rhombohedral double perovskite Ba2BiTaO6 (-2% biaxial strain in the (0001) plane) was studied in DFT-PBE, where its lattice strain Δd/d_0 of the (0001) planes equals 2.240 %.
As measured, unstrained GaAs (F-43m) has a highest zone-centre phonon of 267.5 cm⁻¹ (zone-centre TO phonon). GaAs (+2% biaxial strain in the (110) plane) was studied in DFT-PBEsol (remark: without LO-TO splitting), where its highest Γ-point phonon frequency equals 258 cm^-1.
MnZnTi2O6 (R3) was studied in MACE-MPA-0 (machine-learned potential), where its wavenumber of the lowest-lying optical phonon at the Brillouin zone centre (negative if imaginary) equals 125.5 cm^-1.
La2ScAlO6 (P4/mmm) was studied in DFT-r2SCAN, where its computed band gap equals 3.40 eV.
Within DFT-PBEsol, TiIrSi2 (P21/m) is found to have a near-Fermi-level density of states (DOS, window half-width ≈ 0.2 eV) of 0.536 states/eV per atom.
CdAl4 (R-3m) was studied in DFT-PBEsol, where its unit-cell edge length a equals 2.879 Å, its c equals 36.32 Å, its crystal density equals 4.210 g/cm3, its average nearest-neighbour interatomic distance equals 2.843 Å, its shortest Al–X distance (X in the first shell) equals 2.820 Å and its distance from Al to its farthest first-shell neighbor equals 3.088 Å.
Within PW91, Ag4PdNiSn2 (P-4m2) (+4.5% shear strain between [001] and [110]) (remark: doubtful) is found to have a DOS at the Fermi level of 0.428 states/eV per atom.
VNbO4 (Cmmm) (on the lattice of TaNbO4) was studied in DFT-PBE, where its near-Fermi-level density of states (DOS, window half-width ≈ 0.2 eV) equals 0.494 states/eV per atom, its spin polarisation of the electronic states near the Fermi level equals 77.87 % and its largest on-site spin moment equals 1.559 μ_B.
Within DFT-PBE, Pd3HgCd3Sn (Pm) (remark: doubtful) is found to have a distance from Pd to its farthest first-shell neighbor of 3.456 Å.
Ta3NbO10 (Cm) (+0.75% biaxial strain in the (100) plane) was studied in PET-OMat-S (machine-learned potential), where its mean atomic volume equals 14.3 Å³/atom.
Within DFT-HSE06, WVO4 (Cmmm) (spins alternating (110) planes) is found to have a magnetic moment per atom of 0.00 μB/atom.
CdZn3Te4 (P-43m) was studied in DFT-PBEsol, where its electron band mass equals 0.08 m0.
As measured, unstrained Sn (I41/amd) has a volume of 27.05 Å³/atom (diffraction). beta-Sn (I41/amd) (+0.5% biaxial strain in the (110) plane) was studied in GFN1-xTB (tight binding), where its mean atomic volume equals 22.4 Å³/atom.
TaNb (P4/nmm) (P4/nmm order with 50% unlike pairs) was studied in DFT-PBE, where its near-Fermi-level density of states (DOS, window half-width ≈ 0.4 eV) equals 1.350 states/eV per atom and its energy difference ΔE with respect to the P4/nmm arrangement having 25% dissimilar-atom pairs equals -3.374 meV/atom.
half-Heusler LuNiSb (+3.6% biaxial strain in the (111) plane, other dimensions held) was studied in MACE-MPA-0 (machine-learned potential), where its E_strain equals 36.79 meV/atom and its mean in-plane normal stress in the tension-positive convention equals 7.244 GPa.
When Fe (Im-3m) is measured, the volume is 11.84 Å³/atom (diffraction). bcc Fe was studied in SCAN, where its mean atomic volume equals 11.4 Å³/atom.
Ge2STe (Cm) (-2.25% biaxial strain in the (100) plane) was studied in PBE0@PBE (remark: doubtful: the step to a band edge, which was taken from another method's bands, may not hold here), where its computed minimum direct band gap equals 1.125 eV.
ZrSiC2 (P63mc) was studied in PET-OMAD-S (machine-learned potential), where its ΔH_f equals 0.05 eV atom⁻¹.
Within DFT-PBE, Y3NiSi2 (Pnma) is found to have a largest on-site spin moment of 0.000 μ_B.
Within PW91, CoAgZn2 (P4/mmm) (remark: without LO-TO splitting) is found to have a highest Γ-point phonon frequency of 224 cm^-1.
alpha-Mg3Sb2 was studied in r2SCANh, where its computed minimum direct band gap equals 2.194 eV.
Measurements on unstrained In2O3 (R-3c) find a volume of 12.61 Å³/atom (diffraction). rhombohedral In2O3 (+3.6% biaxial strain in the (0001) plane) was studied in PW91, where its mean atomic volume equals 13.6 Å³/atom.
SnCd2Se3 (I4/mmm) (+2.4% biaxial strain in the (100) plane, other dimensions held) was studied in DFT-PBE (remark: doubtful), where its E_strain equals 9.933 meV/atom.
Ba4BiSb (I4mm) (-2.4% biaxial strain in the (001) plane, other dimensions held) was studied in DFT-PBE, where its near-Fermi-level density of states (DOS, window half-width ≈ 0.2 eV) equals 0.664 states/eV per atom, its E_strain equals 7.916 meV/atom and its mean in-plane normal stress in the tension-positive convention equals -1.202 GPa.